First-principles data

Calculations on NaTePO₅ (P1̄) with PBEsol+D3(BJ) (remark: doubtful) yield a harmonic mean of the directional hole effective masses of 1.207 m_0.
Calculations on Ag-site Au (next to 10 Ag and 2 Ni) in Ni-Ag compound NiAg₈ (I4/mmm) (1 in every 24 substituted) with HSE06 yield a substitution energy of -0.23 eV.
Calculations on neutral antisite Ga on the Sb sublattice in GaIn₂PSb₂ (I4̄m2) (30-atom supercell, referenced to the pure elements) with r2SCAN+D3(BJ) yield a formation energy of 1.30 eV.
Calculations on the (001) surface of Fe-Co compound Fe₆Co (I4/mmm) (thickness t = 9.8 Å) with PBEsol yield an electron work function of 4.00 eV.
With r2SCAN+rVV10+SOC, we obtain for the (110) surface of Sc-Pd-Ag compound Sc₂PdAg (Fm3̄m) (thickness t = 7.0 Å) a D(E) averaged from about 0.2 eV below to about 0.2 eV above EF of 0.783 states/eV per atom.
Calculations on copper aluminum telluride (Cu₃Al₂Te₆) (R3) with PBEsol yield a calculated band-gap energy of 0.00 eV.
Calculations on neutral antisite Al on the Ga sublattice (site 1 of 2) in ordered In₀.₁₂₅Ga₀.₃₇₅Al₀.₅As (C2) (32-atom host supercell) with r²SCAN yield an avg. 1NN radial relaxation around the defect (+ outward, − inward) of -0.004 Å and a displacement d_max of the most displaced host atom of 0.007 Å.
Calculations on ordered Sr₀.₅Ca₀.₅Ge₂O₅ (P1) with DSH yield a calculated band-gap energy of 5.87 eV.
Calculations on Al-site Zr (site 2 of 2) in monocalcium aluminate (P2₁/m) (1 in every 8 substituted) with DD-PBE0 yield a calculated widest gap in the density of states around EF of 5.152 eV, a calculated gap between the highest occupied and lowest unoccupied levels of 2.490 eV and a total spin magnetic moment of the cell of 1 Bohr magnetons.
With HSE06, we obtain for the MnCs₂F₂Cl₄ (100) surface (I4/mmm) (thickness t = 6.9 Å) a max. atomic spin moment ms of 2.835 Bohr magnetons.
Calculations on the (100) surface of BaCu8P4 (P-1) (15.1 Å film) with PET-OMat-S (machine-learned potential) yield a surface energy γ of 0.90 J/m^2.
When Cu2SnS3 (Cc) is measured, the ionisation energy is 5.18 eV (powder, photoemission yield spectroscopy). Calculations on the (100) surface of Cu2SnS3 (Cmc21) (11.4 Å film) with LDA yield a valence band maximum below the vacuum level of 5.16 eV.
With PBEsol, we obtain for neutral antisite Mg on the Au sublattice in Mg-Au-Sn compound Mg₄Au₂Sn (R3̄m) (28-atom host supercell) a D(E) averaged from about 0.4 eV below to about 0.4 eV above EF of 0.336 states/eV per atom.
With PBEsol, we obtain for ordered Sn₀.₁Si₀.₉ (Cm) (remark: doubtful: the k-points may have missed a band edge, or a crossing of bands) a calculated gap between the highest occupied and lowest unoccupied levels of 0.112 eV and a calculated widest gap in the density of states around EF of 0.219 eV.
Calculations on the (11-20) surface of InGa4P2Sb3 (R3m) (8.4 Å film) with MACE-MPA-0 (machine-learned potential) yield a surface energy γ of 0.42 J/m^2.
Calculations on the (10-10) surface of Y2RuFe3 (P63/mmc) (8.7 Å film) with HSE06 yield a magnetic moment of 1.31 μ_B/atom.